Computed values

crystal  space group  system  measured  method  remark  result
orthorhombic CuHgSBr  Pmma, orthorhombic  (100) plane strained biaxially by +2%  unstrained CuHgSBr (Pmma): volume 23.77 Å³/atom (diffraction)  LDA  -  volume 22.5 Å³ per atom
hexagonal VTaC2  P-6, hexagonal  pressure: 15 GPa  -  r2SCAN  -  computed energy gap 0.00 eV
monoclinic Ir2PtNiSi4  Pm, monoclinic  uniaxially strained by -1.2% along [100]  -  RPBE  -  DOS within ~0.2 eV of E_F 0.219 states/eV per atom
orthorhombic Pd4Ni2Ge3  Amm2, orthorhombic  -  -  PET-OMat-S (machine-learned potential)  -  volume 14.4 Å³ per atom
B2 NiAl  -  -  -  PBE+rVV10L  doubtful: differences from other cells or methods may come from unequal k-meshes, smearings or other settings; without LO-TO splitting  highest-frequency Γ mode without LO–TO splitting 295 cm⁻¹
tetragonal Al2AsSb  P-4m2, tetragonal  (001) plane strained biaxially by -1%  -  PBE  -  out-of-plane strain normal to (001) 0.934 %
eta-Fe5Si3  -  under biaxial strain of +2% in the (0001) plane, other dimensions fixed  unstrained Fe5Si3 (Mn5Si3 type, P63/mcm): ordered moment 1.05 μB (for Fe, one of two inequivalent Fe sites)  PBE  -  DOS within ~0.4 eV of E_F 0.873 states/eV per atom; spin polarization P close to the Fermi level -54.54 %; highest spin moment of any atom 1.972 μ_B; energy relative to the unstrained structure 12.32 meV/atom; mean in-plane stress σ_∥ (positive = tensile) 8.304 GPa
cuprite-type Ag2O  -  -  highest zone-centre phonon 540 cm⁻¹ (powder, 300 K, far-infrared absorption)  PBEsol  without LO-TO splitting  highest-frequency Γ mode without LO–TO splitting 566 cm⁻¹
hexagonal BaZrSe3  P63/mmc, hexagonal  -  -  PET-MAD-S 1.6 (machine-learned potential)  -  E_form -1.90 eV per atom
LiCuH2  I-42d  -  -  MACE-MPA-0 (machine-learned potential)  -  θ_D from the mean sound velocity 446.9 K
orthorhombic AgInO2  Pmma, orthorhombic  -  -  LDA  doubtful  DOS within ~0.2 eV of E_F 0.140 states/eV per atom
monoclinic WMoTe4  P21/m, monoclinic  (001) plane strained biaxially by +1.6%  -  PBE+D3(BJ)  -  a-axis lattice constant 6.394 Å; lattice parameter b 3.538 Å; c 13.23 Å; density ρ 8.796 g/cm^3; mean distance to the closest neighbouring atom 2.743 Å; shortest Mo–X distance (X in the first shell) 2.702 Å